Computed values

At the EAM (force field) level, orthorhombic AgAu2Co (Pmm2) shows a bulk elastic modulus of 160 GPa.

At the MACE-MPA-0 (machine-learned potential) level, monoclinic Sn4Ni3 (C2/m) (-1% uniaxial deformation along [001]) shows an E(ε) − E(0) of 0.637 meV per atom and a uniaxial stress σ (positive in tension) of -1.132 GPa.

At the DFT-PBEsol level, monoclinic FeCoNa2F6 (C2/m) (remark: doubtful: it includes the strain energy of another functional's geometry) shows a ΔH_f of -2.2 eV per atom.

At the DFT-PBEsol level, rock-salt AgCl (Fm-3m) (-0.5% biaxial strain in the (001) plane) shows a directionally averaged hole effective mass (harmonic mean) of 0.597 m_e.

At the DFT-PBEsol level, monoclinic Bi2Ba2O5 (P21/c) shows a volume of 19 Å³ per atom.

According to revPBE, a 2D sheet of GeBi2Te4 (biaxial in-plane strain ε = +3%) has an E(ε) − E(0) of 11.77 meV per atom and an average in-plane stress (tensile positive) of 2.497 N/m.

Experiment gives unstrained LiNbO3 (R-3) a volume of 11.26 Å³/atom (diffraction). At the r2SCAN+D3(BJ) level, ilmenite lithium metaniobate (-1.2% equibiaxial strain in (0001)) shows a volume of 11 Å³ per atom.

At the DFT-r2SCAN level, fluorite-type strontium difluoride (under an applied pressure of 2 GPa) shows a calculated E_gap of 7.7 eV.